Calculated properties

HSE06 hybrid DFT predicts that GeO4Si (No. 82) (sheared by +1.8% between the [100] and [001] axes) has a conduction-band effective mass of 0.53 m_0. GLLB-SC predicts that Ca5N2SSe (No. 8) has a reciprocal of the direction-averaged inverse hole effective mass of 0.864 m_0. GGA-PBEsol predicts that InAlAs2 (P3m1) has an atomic volume of 25 A^3/atom. HSE06 hybrid DFT gives BaOSe2Si (No. 19) (lattice parameters set to SrSiOSe2 values) a theoretical lowest direct bandgap of 3.879 eV, a modulus of rigidity (Hill average) of 18.53 GPa, an E_VRH of 47.95 GPa, a VRH Poisson's ratio of 0.294, a v_L (polycrystal) of 3.688 km s⁻¹ and an isotropic aggregate V_S of 1.993 km s⁻¹. HSE06 hybrid DFT predicts that AgCuPt8 (No. 83) has a DOS within ~0.2 eV of E_F of 0.745 states/eV per atom. HSE06+D3 predicts that N (No. 71) (remark: doubtful) has a reciprocal of the direction-averaged inverse hole effective mass of 5.730 m_0. GGA-PBEsol predicts that FeNi2Pt3 (No. 65) has an atomic volume of 13 A^3/atom. PET-OMAD-S+D3(BJ) (machine-learned potential) predicts that YOI (R-3m) has a modulus of rigidity (Hill average) of 24.51 GPa, an E_VRH of 63.06 GPa, a C11 of 118.4 GPa, a C12 of 47.96 GPa, a C13 of 18.62 GPa and a C33 of 65.54 GPa. r2SCAN meta-GGA predicts that Ca2NSbZn (No. 11) (under biaxial strain of +1% in the (100) plane, other dimensions fixed) has a theoretical lowest direct bandgap of 1.143 eV. mBJ predicts that GaTe2Tl (No. 40) has a conduction-band effective mass of 0.58 m_0. As measured, AlNbO6Sr2 (Fm-3m) has a = 7.779 Å (295 K, X-ray powder diffraction). HSE06 hybrid DFT gives cubic double perovskite AlNbO6Sr2 a lattice parameter a of 7.770 Å, a mass per unit volume of 5.538 g cm⁻³, a mean nearest-neighbour distance of 2.086 Å, a minimum distance from O to its nearest neighbors of 1.914 Å and a longest O–neighbour distance in the first coordination sphere of 1.971 Å. GGA-PBEsol predicts that CdCuSc3Si2Zn2 (No. 38) has an atomic volume of 17 A^3/atom.